Computed values

Formula, Symmetry, Case, Method, Remark, Result, experimental value
skutterudite RhP3, -, "Fe-on-Rh substitution (FeRh), substituted fraction x = 1/8", PET-OMat-S (machine-learned potential), -, substitutional energy 0.65 eV, -
cubic Na (111) surface, Im-3m, t_film = 4.8 Å, r²SCAN, -, E_surf 0.26 J m⁻², Na (Im-3m): mean surface energy = 0.28 J/m²
tetragonal In2Ga3As4Sb, I-4m2, -, GGA-PBEsol, -, G_VRH 29.83 GPa; Young's modulus (Voigt–Reuss–Hill average) 76.54 GPa; elastic stiffness coefficient c11 102.9 GPa; elastic stiffness coefficient c12 28.92 GPa; elastic stiffness coefficient c13 44.66 GPa; elastic stiffness coefficient c33 86.76 GPa, -
tetragonal Ag2InGaTe4, I-42m, -, HSE06, -, calculated energy gap 0.61 eV, "AgGa0.5In0.5Te2 (alloy, I-42d): band gap = 1.16 eV (film, 295 K, optical absorption edge)"
monoclinic Sc6SiS5 (010) surface, C2/m, t_film = 16.5 Å, HSE06, -, calculated energy gap 0.00 eV, -
hexagonal VB2, -, -, LDA, -, DOS within ~0.4 eV of EF 0.401 states/eV per atom, -
wurtzite-stannite Cu2ZnGeS4, -, "W-on-Zn substitution (WZn), substituted fraction x = 1/4", r2SCAN+D3(BJ)-ATM, -, substitutional energy 3.66 eV, -
triclinic Ni12P5, P-1, "neutral antisite Ni on the P sublattice (NiP) (10-fold site), P-rich environment, 34 atoms per supercell", HSE06, doubtful: it includes the strain energy of another functional's geometry, defect formation enthalpy ΔHf 3.44 eV, -